{"formula": "cubic Laves phase Be2Ta", "xc": "r²SCAN", "cell volume per atom [Å3/atom]": 11}
{"formula": "orthorhombic Bi2O6Te", "sg": "Cmce", "xc": "r²SCAN", "cell volume per atom [Å3/atom]": 13}
{"formula": "monoclinic O3W", "sg": "P2_1/c", "measured": "volume = 13.24 Å³/atom (diffraction)", "xc": "r²SCAN", "cell volume per atom [Å3/atom]": 13}
{"formula": "alpha-AlCl4Cu", "measured": "AlCl4Cu (Pna21): volume = 25.06 Å³/atom (293 K, diffraction)", "xc": "r2SCAN+rVV10", "cell volume per atom [Å3/atom]": 23}
{"formula": "orthorhombic OSiY3", "sg": "Pnma", "xc": "r²SCAN", "cell volume per atom [Å3/atom]": 21}
{"formula": "Zr2RhCu", "sg": "P21/m", "xc": "r²SCAN", "cell volume per atom [Å3/atom]": 18}
{"formula": "erbium iron garnet (Er3Fe5O12)", "xc": "r²SCAN", "cell volume per atom [Å3/atom]": 12}
{"formula": "trigonal AlO3Si", "sg": "P-31m", "xc": "HSE06", "cell volume per atom [Å3/atom]": 11}
{"formula": "Tl3Ca4O9", "sg": "C2/m", "xc": "r²SCAN", "cell volume per atom [Å3/atom]": 14}
{"formula": "Gd2W4O15", "sg": "P-1", "xc": "r2SCAN+U+rVV10", "cell volume per atom [Å3/atom]": 14}
{"formula": "monoclinic IrLaMg3", "sg": "P2_1/m", "xc": "r²SCAN", "cell volume per atom [Å3/atom]": 23}
{"formula": "orthorhombic BNbOs", "sg": "Pbam", "xc": "r²SCAN", "cell volume per atom [Å3/atom]": 12}